First-principles data

cubic Pd$_3$Hg (space group Pm-3m, no. 221) by PET-OMAD-S (machine-learned potential) => bulk modulus B 159 GPa
monoclinic In$_6$P$_5$As (space group Cm, no. 8) by GFN1-xTB (tight binding) => Hill-averaged shear modulus G$_H$ 23.61 GPa, Hill Young's modulus E$_H$ 63.20 GPa, Hill-averaged Poisson ratio 0.338, Vickers hardness predicted by an empirical model 3.566 GPa, aggregate compressional wave velocity V$_P$ 4.514 km s⁻¹, isotropic aggregate V$_S$ 2.232 km s⁻¹
rhombohedral HgMgSeTe (space group R3m, no. 160), +2.25% shear strain between [11-20] and [0001] by GLLB-SC => calculated direct gap E$_g$,dir 1.012 eV
wurtzite silicon carbide, +2.4% uniaxial strain along [1-100], other dimensions held by DFT-PBEsol => mean nearest-neighbour (NN) spacing 1.898 Å, shortest C–neighbor distance in the first coordination shell 1.898 Å, longest C–X distance (X = first-shell neighbor) 1.912 Å
Zr$_2$AlN MAX phase, +0.8% biaxial strain in the (0001) plane by DFT-PBEsol => cell parameter a 3.248 Å, c lattice constant 14.24 Å, volumetric mass density 5.703 g/cm3, mean nearest-neighbour (NN) spacing 2.435 Å, shortest Zr–neighbor distance in the first coordination shell 2.256 Å, longest Zr–X distance (X = first-shell neighbor) 2.256 Å
orthorhombic ordered Ga$_{0.5}$Al$_{0.5}$Sb (space group Ima2, no. 46) by DFT-PBE (remark: doubtful: the gap is so narrow that the bands may be inverted) => effective mass of electrons 0.02 m₀
trigonal titanium dioxide (space group P3$_2$21, no. 154) by DFT-PBEsol (remark: doubtful) => E$_{form}$ -3.01 eV per atom; vs expt.: TiO2 (phase not stated): formation enthalpy -3.247 eV/atom
β-Ge3N4 (space group P63/m), +3% biaxial strain in the (0001) plane by DFT-PBE (remark: without LO-TO splitting) => highest optical phonon frequency at Γ 812 cm^-1; vs expt.: unstrained Ge3N4 (Fd-3m): highest zone-centre phonon 854 cm⁻¹ (polycrystal, Raman)
simple cubic bismuth by PET-OMat-S (machine-learned potential) => average volume per atom 35.3 Å3/atom; vs expt.: Bi (R-3m): volume 35.38 Å³/atom (diffraction)
monoclinic Re$_2$Mo$_2$S$_3$Te$_5$ (space group Pm, no. 6) by DFT (LDA) (remark: doubtful: it includes the strain energy of another functional's geometry) => E$_{form}$ -0.38 eV per atom
tetragonal Co$_3$Ag (space group I4/mmm, no. 139), no spin by DFT (LDA) => DOS within ~0.4 eV of E$_F$ 2.480 states/eV per atom
rhombohedral Co$_3$In$_2$O$_2$ (space group R-3m, no. 166) by DFT-PBEsol => volumetric mass density 7.544 g/cm3, mean nearest-neighbour (NN) spacing 2.063 Å, cell parameter a 5.098 Å, c lattice constant 12.86 Å, mean bond length between the O site and its 3 nearest neighbours 1.858 Å
tetragonal SrV$_2$C$_2$ (space group P4mm, no. 99), spins ferromagnetic by DFT-PBEsol => DOS within ~0.4 eV of E$_F$ 0.723 states/eV per atom, spin polarisation near the Fermi level -0.45 %, highest spin moment of any atom 0.195 μ_B
HfSnSe$_2$S$_2$, 2D form, -0.8% uniaxial strain in its plane, at right angles to a shortest lattice vector by DFT-PBE => lateral strain ε$_{lat}$ (in-plane) 0.185 %
cubic TlBiO$_3$ (space group Pm-3m, no. 221) by DFT (r2SCAN) => DOS within ~0.2 eV of E$_F$ 0.398 states/eV per atom, Hill-averaged shear modulus G$_H$ 63.88 GPa, Hill Young's modulus E$_H$ 162.7 GPa, C11 233.4 GPa, C12 62.48 GPa, C44 52.50 GPa
HfSn3Se6S2, sheet, -0.75% biaxial strain in its plane by DFT-PBE => calculated bandgap 0.28 eV
rhombohedral PtNiTe$_2$ (space group R3m, no. 160), +0.8% biaxial strain in the (0001) plane by AM05 => DOS within ~0.2 eV of E$_F$ 0.512 states/eV per atom, average electron speed at the Fermi level 6.835 10⁵ m/s
layered perovskite distrontium ruthenate (space group I4/mmm, no. 139), -0.75% biaxial strain in the (001) plane by vdW-DF-cx => DOS within ~0.2 eV of E$_F$ 0.458 states/eV per atom
tetragonal In$_2$AsN (space group P-4m2, no. 115), -3% biaxial strain in the (001) plane, other dimensions held by r2SCAN+rVV10 => E$_{strain}$ 25.70 meV atom⁻¹, average in-plane stress (tensile positive) -6.730 GPa
Ti2Si3C5 (space group P3m1) by DFT (LDA) => effective mass of electrons 0.83 m₀
monoclinic ordered Ga$_{0.75}$Al$_{0.25}$P (space group Cm, no. 8) by rVV10 => average volume per atom 21.1 Å3/atom
Fe4CoPd (space group Pm) by DFT-PBE => magnetization M 2.06 μB/atom
HfZr3N4 (space group P-3m1), P-3m1 order with 12% unlike pairs by DFT-PBEsol => average volume per atom 11.7 Å3/atom
orthorhombic AgAlOSe (space group Pmm2, no. 25) by PBE+D3(BJ) => average volume per atom 23.8 Å3/atom
InGa5P6 (space group Cm), +1.5% biaxial strain in the (001) plane by DFT-PBE => average volume per atom 22.1 Å3/atom
Ni6SbS2 (space group I4mm) by PET-OMat-S (machine-learned potential) => average volume per atom 13.4 Å3/atom
orthorhombic MnCoPdNi (space group Pmmm, no. 47) by DFT-PBEsol => average volume per atom 12.0 Å3/atom
tetragonal ordered Hf$_{0.25}$Zr$_{0.75}$S$_2$ (space group P-4m2, no. 115), at 3 GPa by HSE06@PBE => calculated bandgap 1.66 eV
rhombohedral Pb$_4$P$_2$S$_5$Te$_2$ (space group R-3m, no. 166) by rev-vdW-DF2 => E$_{form}$ -0.34 eV per atom
Pt2Ge (space group Pnma) by SCAN => DOS within ~0.4 eV of E$_F$ 0.239 states/eV per atom
hexagonal iron monosilicide (space group P6$_3$/mmc, no. 194), started as wurtzite by SevenNet-l3i5 (machine-learned potential) => energy relative to the P213 phase 577.4 meV atom⁻¹
NbVO5 (space group Cm) by WC => average volume per atom 13.0 Å3/atom